First-principles data

1. 6H-GeC: DFT-PBE lattice constant a 3.263 Å, lattice constant c 16.02 Å
2. wurtzite Si₀.₅Ge₀.₅, substitutional antimony on the germanium site (Sb_Ge), 1 in 18: DFT-PBE substitution energy 1.00 eV
3. MgZn2O3 in R3, In substituting for Zn (site 2 of 2), 1 in 8: DFT-PBE (remark: doubtful: it includes the strain energy of another functional's geometry) substitution energy 1.19 eV
4. ZrPtSe₄ in P2/m, #10, two-dimensional structure, 4 layers: DFT (LDA) (remark: doubtful: the cells may differ in a second way, such as a distortion that only some of them made, so their differences needn't come from the stated change) electron affinity 5.21 eV
5. Ga₂AsCl(100) surface in Pmn2₁, #31, 8.0 Å film: DFT (LDA) electron affinity 4.16 eV
6. HfTa₃(010) surface in Cmmm, #65, 9.5 Å film: DFT-PBE (remark: doubtful: it includes the strain energy of another functional's geometry) surface energy 2.01 J/m²
7. MgSc₂S₄ in Fd3̄m, #227, neutral vacant magnesium site (Vac_Mg), 28-atom cell, from the pure elements: DFT (LDA) formation energy 5.11 eV
8. ordered In₀.₅Ga₀.₅Se, two-dimensional structure: revPBE calculated band gap 2.09 eV
9. ordered Ge₀.₇₅Si₀.₂₅ in Pmn2₁, #31: PET-MAD-S 1.6 (machine-learned potential) volume 22.1 Å³ per atom
10. PdAg₂(001) surface in Immm, #71, 17.3 Å film: DFT-PBEsol (remark: doubtful: it includes the strain energy of another functional's geometry) surface energy 1.32 J/m²
11. Bi₃Sb₃Se₃TeS₅, two-dimensional structure: PET-OMat-S (machine-learned potential) formation energy -0.28 eV per atom
12. A15 Nb₃Pb, substitutional bismuth on the lead site (Bi_Pb), 1 in 8: DFT-PBEsol (remark: doubtful) density of states within about 0.4 eV of the Fermi level 1.011 states/eV per atom
13. Al₅BO in C2, #5: DFT-r2SCAN formation energy -0.45 eV per atom
14. TaNi2, (110) film, about 11 Å thick: DFT-PBE density of states within about 0.2 eV of the Fermi level 0.583 states/eV per atom
15. zinc-blende BP in F4̄3m, #216, substitutional gallium on the boron site (Ga_B), 1 in 27: GLLB-SC calculated widest gap near the Fermi level 1.700 eV, calculated gap between filled and empty levels 1.700 eV; vs measured: undoped BP (F-43m): band gap 2.0 eV (300 K)
16. fluorite CdF₂(110) surface in Fm3̄m, #225, 7.5 Å film: DFT-PBE calculated band gap 2.75 eV; vs measured: bulk CdF2 (Fm-3m): band gap 8.0 eV (approximate)
17. BiSbTe3 in R3m, sheet, 1 layer: DFT (LDA) electron affinity 4.57 eV
18. GeSb₂S₄ in R3m, #160, neutral vacant antimony site (Vac_Sb) (site 2 of 2), 28-atom cell, from the pure elements: SevenNet-l3i5 (machine-learned potential) (remark: doubtful: it includes the strain energy of another functional's geometry) formation energy 0.43 eV
19. CrTaO₄ in Pmn2₁, #31: WC magnetic moment 0.50 μB per atom
20. Mg5In in P-62m, (10-10) surface, 4.8 Å film: DFT-PBE mean distance to the nearest neighbour 3.118 Å, distance between the film's outermost nuclei 3.179 Å, shortest distance between two atoms 3.105 Å
21. B₃NP₂(100) surface in Imm2, #44, 6.0 Å film: DFT-HSE06 electron affinity 4.25 eV
22. ilmenite CdSnO₃(0001) surface, 5.0 Å film: DFT-PBEsol electron affinity 4.12 eV
23. ordered In₀.₇₅Ga₀.₂₅Se in Cm, #8, two-dimensional structure, 1 layer: revPBE+D3(BJ) (remark: doubtful) ionization energy 5.99 eV
24. CaCu₂SnSe₄ in I4̄, #82, substitutional nickel on the copper site (Ni_Cu) (site 1 of 2), 1 in 8: DFT-PBEsol lattice constant a 5.828 Å, lattice constant c 11.92 Å, mean distance from the doped site to its 4 nearest neighbours 2.342 Å, change in volume per atom -0.281 %
25. Sb₂Te₃ in R3̄m, #166, two-dimensional structure, 1 layer: PBEsol+D3(BJ) electron affinity 4.24 eV
26. Al₂Ni in P3̄m1, #164, neutral vacant aluminum site (Vac_Al), 27-atom cell: DFT-PBEsol mean outward shift of the defect site's first shell of neighbours 0.017 Å, largest shift of a host atom 0.058 Å
27. LaEuVPO₈ in I4̄m2, #119: MS2 (remark: doubtful: it includes the strain energy of another functional's geometry) formation energy -3.01 eV per atom
28. ordered Mg₀.₂₅Cd₀.₇₅Te in P3m1, #156, neutral vacant tellurium site (Vac_Te) (site 1 of 4), 32-atom cell, from the pure elements: DFT-PBE formation energy 2.58 eV
29. Ba₂ZrSi₂O₈ in P4bm, #100: SevenNet-0 (machine-learned potential) formation energy -3.09 eV per atom
30. RbKSn2O3 in R-3m: DFT-PBEsol volume 22.0 Å³ per atom
31. orthorhombic CaTiO3 in Pnma, (001) surface, 5.3 Å film: DFT-PBEsol surface energy 0.99 J/m²
32. Na2InAgH4O4 in I-42m: DFT-PBE electron effective mass 0.60 electron masses